Computed values

strontium lanthanum telluride (SrLa2Te4) (I-42d, tetragonal) / perturbation theory (r²SCAN) / AMSET input high-frequency relative permittivity: 9.3
A15 Mo3Si (Pm-3n, cubic) / r²SCAN, Reuss's bound at 300 K / r2SCAN Reuss-averaged bulk modulus at 300 K: 258.3 GPa
ruthenium silicide (Ru3Si7) (Im-3m, cubic) / r²SCAN / calculated bandgap: 0.00 eV
lead magnesium oxide (Pb2MgO3) (Pnma, orthorhombic) / r²SCAN / atomic volume: 17.1 Å³/atom
ScSnO (P4/nmm) / r²SCAN / atomic volume: 17.5 Å³/atom
perovskite SrCoO3 / r²SCAN / bulk modulus K: 157 GPa
YRu3B2 (P6/mmm), (10-11) surface / r²SCAN / γ_surf: 2.36 J/m^2
Sc4GeSe3 (Pm-3m, cubic) / r²SCAN / ratio of the second-largest to the largest principal plasma energy: 1 / solar absorptivity of a planar surface: 55 % / T_vis (daylight, 200 nm thick film): 0.00 % / plasmonic figure of merit −ε′/ε″ at 555 nm: 0.00 / 555 nm reflectivity: 35 % / reflectivity difference ΔR between polarisations at λ = 555 nm: 0 points
Ti3NbAl2 (P-3m1) / r²SCAN+rVV10 / ratio of the second-largest to the largest principal plasma energy: 0.82 / solar absorptivity of a planar surface: 44 % / T_vis (daylight, 10 nm thick film): 19 % / plasmonic figure of merit −ε′/ε″ at 633 nm: 0.00 / 633 nm reflectivity: 55 % / reflectivity difference ΔR between polarisations at λ = 633 nm: 9 points
yttrium telluride (Y2Te5) (Cmcm, orthorhombic) / r²SCAN+D4 / ΔE_f: -1.21 eV per atom
Zr7N8 (P-1) / r²SCAN+rVV10 / magnetization M: 0.00 μ_B/atom
cadmium beryllium telluride (CdBe4Te5) (I-4, tetragonal), temperature: 900, bands: hse06, doping: 19 / r²SCAN's bands fitted to HSE06's (with spin-orbit coupling) / band gap (+) or band overlap (−) of the band structure used, in HSE06 with SOC: 2.54 eV
Sr3Ta6Si4O26 (P-62m) / r²SCAN / atomic volume: 13.5 Å³/atom; vs observed: volume 13.47 Å³/atom (diffraction)
mercury gallium selenide (HgGa2Se2) (R-3m, rhombohedral) / rev-vdW-DF2 / ΔE_f: -0.42 eV per atom
Ti(NO3)4 (P21/c, monoclinic) / r²SCAN+rVV10 / magnetization M: 0.00 μ_B/atom
Bi2ZnB2O7 (Pba2, orthorhombic) / r²SCAN (remark: without LO-TO splitting) / top zone-centre optical mode: 1379 1/cm